Simulation summary

TlPb, (11-20) film, about 10 Å thick ({110} on the underlying cubic axes), with Sn for the outermost Pb | DFT (PBE) | E$_{vac}$ − E$_F$: 3.66 eV
Ga2AlAs2Sb [Imm2] | DFT (PBE) | a: 4.183 Å | unit-cell parameter b: 4.190 Å | unit-cell edge length c: 17.70 Å
C$_2$CrNb [P-6m2] | DFT (PBE) | average volume per atom: 10.0 A^3/atom
(0001)-oriented 4H-silver surface [P6$_3$/mmc], film thickness 16.3 Å | DFT (PBEsol) (remark: doubtful: the k-mesh, or the interpolation on it, may be too coarse) | DOS within ~0.2 eV of E$_F$: 0.292 states/eV per atom
(010)-oriented ordered Hf$_{0.5}$Zr$_{0.5}$Se$_2$ surface [P2$_1$/m], film thickness 7.9 Å | HSE06@PBE | EA: 3.82 eV
Ag$_4$Al$_3$GaSe$_4$Te$_4$ [C2] | DFT (PBEsol) | formation energy per atom: -0.39 eV atom⁻¹
MnNi$_2$ [I4/mmm] | DFT (PBE) | formation energy per atom: 0.00 eV atom⁻¹
(10-10)-oriented potassium aluminum molybdate surface [P-3m1], film thickness 4.9 Å | HSE06@PBE | calculated E$_{gap}$: 1.98 eV
rock-salt scandium monosulfide | DFT-LDA | average volume per atom: 16.7 A^3/atom [experimental value: volume = 17.23 Å³/atom (diffraction)]
MgHgCd2Te4 [I-4] | WC | directionally averaged hole effective mass (harmonic mean): 0.151 m₀
(010)-oriented ordered PbS$_{0.8}$Se$_{0.2}$ surface [C2/m], film thickness 8.6 Å | DFT (PBE) | IP: 4.67 eV
(010)-oriented molybdenum diphosphide surface [Cmc2$_1$], film thickness 5.6 Å | r2SCAN meta-GGA | surface energy per unit area: 1.37 J/m²